Calculated properties

PET-OMat-S (machine-learned potential) predicts that Pd$_2$Au$_7$Sn$_3$ intermetallic (space group P3m1, #156) has an energy of formation of -0.15 eV/atom.
r²SCAN gives Pb2Cd2SnSe5 (space group R3m) an energy of formation of -0.60 eV/atom.
SCAN gives FePt intermetallic (space group Pm$\bar{3}$m, #221) (remark: not the ground state; doubtful: it includes the strain energy of another functional's geometry) an energy of formation of -0.29 eV/atom. Experimentally, FePt (P4/mmm) has a formation enthalpy of -46 kJ/mol, or -0.2384 eV/atom (high-temperature direct synthesis calorimetry).
PET-OMat-S (machine-learned potential) predicts that Ni$_4$Hg$_3$Sn$_3$ intermetallic (space group P2/m, #10) has an energy of formation of 0.00 eV/atom.